formula  symmetry  system  theory  remark  result  expt.
PtCaSi  P21/c, no. 14  -  DFT-PBEsol  -  D(E) averaged from about 0.4 eV below to about 0.4 eV above EF 0.295 states/eV per atom  -
AgPSe  Pnma, no. 62  -  PET-OMat-S (machine-learned potential)  -  bulk modulus K 45 GPa  -
Sn2GaSb  I-42d, no. 122  -  DFT-r2SCAN  -  unit cell dimension a 6.365 Å; length of lattice vector c 12.77 Å  -
ordered Zr0.5Ti0.5PtSi  R3m, no. 160  neutral vacant Pt site (VPt) (next to 4 Si, 1 Ti and 3 Zr), 24-atom cell  DFT-r2SCAN  -  calculated maximum bandgap in the neighbourhood of the Fermi energy 0.773 eV; calculated energy gap between occupied and unoccupied states 0.773 eV  -
MgO8Cl2  P21/c, no. 14  S-for-Cl substitution (SCl), 1 in 8  r2SCAN+D3(BJ)-ATM  -  M_tot per cell 1 Bohr magnetons; largest local spin magnetic moment μ_spin 0.500 Bohr magnetons  -
ZnCaF5  C2/c, no. 15  -  DFT-r2SCAN  -  unit cell dimension a 8.970 Å; b-axis length 6.369 Å; length of lattice vector c 7.718 Å  -
InNa3P2  P21/c, no. 14  Sn-for-In substitution (SnIn) (site 1 of 2), 1 in 8  DFT-PBEsol  doubtful  ΔE_sub 0.6 eV  -
TaW3S8  Imm2  P substituting for S (site 4 of 4), 1 in 16  r2SCAN+D3(BJ)  -  D(E) averaged from about 0.4 eV below to about 0.4 eV above EF 0.248 states/eV per atom  -
tetragonal Fe2BaAs2  I4/mmm, no. 139  -  MACE-MPA-0 (machine-learned potential)  -  cell volume per atom 20 Å³/atom  volume = 20.43 Å³/atom (293 K, diffraction)
A15 Nb3Ge  -  Ta-for-Ge substitution (TaGe), 1 in 8  DFT-r2SCAN  -  unit cell dimension a 5.160 Å; average bond length at the dopant site (12 nearest neighbors) 2.910 Å; ΔV_atom/V_atom 0.765 %  -
wolframite-type TaScO4  -  Hf-for-Ta substitution (HfTa), 1 in 4  DFT-r2SCAN  -  M_tot per cell 1 Bohr magnetons; largest local spin magnetic moment μ_spin 0.157 Bohr magnetons  -
eta-Mn3N2  -  -  PBEsol+DMFT  not the ground state  maximum dynamically screened moment of a d shell in the paramagnetic state 4.090 Bohr magnetons; largest instantaneous d-shell magnetic moment 4.211 Bohr magnetons  -